{"formula": "MgPbSSe", "sg": "#10", "case": "Te_Se, 1 of 8 replaced", "xc": "HISS", "calculated maximum bandgap in the neighbourhood of the Fermi energy [eV]": 1.510, "calculated energy of the lowest unoccupied state relative to the highest occupied state [eV]": 1.510}
{"formula": "Zn3S2Te", "sg": "#156", "case": "Se_Te, 1 of 4 replaced", "xc": "WC", "calculated maximum bandgap in the neighbourhood of the Fermi energy [eV]": 0.517, "calculated energy of the lowest unoccupied state relative to the highest occupied state [eV]": 0.517}
{"formula": "SnCl2", "sg": "C2/m", "case": "neutral Sn vacancy (6-fold site), 27-atom cell", "xc": "PBE0-1/3", "remark": "doubtful", "calculated maximum bandgap in the neighbourhood of the Fermi energy [eV]": 3.306, "experiment": "undoped SnCl2 (Pnma): band gap 3.9 eV (300 K, diffuse reflectance)"}
{"formula": "RaPo", "sg": "#225", "xc": "HSE06", "calculated maximum bandgap in the neighbourhood of the Fermi energy [eV]": 2.166, "calculated energy of the lowest unoccupied state relative to the highest occupied state [eV]": 2.166}
{"formula": "Pb7S5SeTe", "sg": "#8", "xc": "HISS", "calculated maximum bandgap in the neighbourhood of the Fermi energy [eV]": 0.983, "calculated energy of the lowest unoccupied state relative to the highest occupied state [eV]": 0.983}
{"formula": "InGaAl2N4", "sg": "#12", "case": "neutral Ga_In, 32 atoms/cell", "xc": "evGW0@r2SCAN", "calculated maximum bandgap in the neighbourhood of the Fermi energy [eV]": 3.352, "calculated energy of the lowest unoccupied state relative to the highest occupied state [eV]": 3.352}
{"formula": "MgZrTiO5", "sg": "#36", "case": "N_O (site 5 of 5), 3.33% N substitution", "xc": "GW (G0W0@r2SCAN)", "remark": "doubtful: the cells may be in different spin or electronic states, so their differences needn't come from the stated change", "calculated maximum bandgap in the neighbourhood of the Fermi energy [eV]": 2.342, "calculated energy of the lowest unoccupied state relative to the highest occupied state [eV]": 2.342}
{"formula": "LaNbO4", "sg": "#13", "xc": "HSE06", "calculated maximum bandgap in the neighbourhood of the Fermi energy [eV]": 4.913, "calculated energy of the lowest unoccupied state relative to the highest occupied state [eV]": 4.913, "experiment": "LaNbO4 (monoclinic fergusonite, C2/c): band gap 4.35 eV (powder, UV-vis diffuse reflectance)"}
{"formula": "Ba5Nb4O15", "sg": "P-3m1", "xc": "optB88-vdW", "calculated maximum bandgap in the neighbourhood of the Fermi energy [eV]": 2.821, "calculated energy of the lowest unoccupied state relative to the highest occupied state [eV]": 2.821, "experiment": "band gap 3.91 eV (powder, diffuse reflectance onset)"}
{"formula": "In7GaP4As4", "sg": "#25", "case": "neutral P_As (next to 4 In), 32 atoms/cell", "xc": "HSE06", "calculated maximum bandgap in the neighbourhood of the Fermi energy [eV]": 0.930, "calculated energy of the lowest unoccupied state relative to the highest occupied state [eV]": 0.930}
{"formula": "Ca2B2SiO7", "sg": "#113", "case": "Sr_Ca, 1 of 8 replaced", "xc": "r2SCAN", "remark": "doubtful: the cell isn't fully relaxed", "calculated maximum bandgap in the neighbourhood of the Fermi energy [eV]": 6.431, "calculated energy of the lowest unoccupied state relative to the highest occupied state [eV]": 6.431}
{"formula": "AlP", "sg": "#136", "case": "S_P, 1 of 32 replaced", "xc": "GAM", "calculated maximum bandgap in the neighbourhood of the Fermi energy [eV]": 2.099, "calculated energy of the lowest unoccupied state relative to the highest occupied state [eV]": 0.000, "experiment": "undoped AlP (F-43m): band gap 2.45 eV (300 K, indirect absorption edge)"}
{"formula": "Ba3Y4O9", "sg": "#146", "case": "La_Y (site 2 of 4), 1 of 8 replaced", "xc": "PBE0", "calculated maximum bandgap in the neighbourhood of the Fermi energy [eV]": 5.482, "calculated energy of the lowest unoccupied state relative to the highest occupied state [eV]": 5.482, "experiment": "undoped Ba3Y4O9 (R3): band gap 5.59 eV (powder, diffuse reflectance)"}
{"formula": "Bi3Sb3Se2Te7", "sg": "#8", "xc": "GW (G0W0@r2SCAN)", "calculated maximum bandgap in the neighbourhood of the Fermi energy [eV]": 0.688, "calculated energy of the lowest unoccupied state relative to the highest occupied state [eV]": 0.688}
{"formula": "Tl2Cu2HfSe4", "sg": "#12", "case": "neutral V_Tl, 27 atoms/cell", "xc": "HSE06", "remark": "doubtful: the run may have ended in a false, metastable or unconverged electronic or spin state", "calculated maximum bandgap in the neighbourhood of the Fermi energy [eV]": 0.831, "calculated energy of the lowest unoccupied state relative to the highest occupied state [eV]": 0.000}
{"formula": "In5Ga2P5As2", "sg": "Imm2", "case": "Sb substituting for As (next to 4 In), 1 in 4", "xc": "HSE06", "calculated maximum bandgap in the neighbourhood of the Fermi energy [eV]": 0.915, "calculated energy of the lowest unoccupied state relative to the highest occupied state [eV]": 0.915}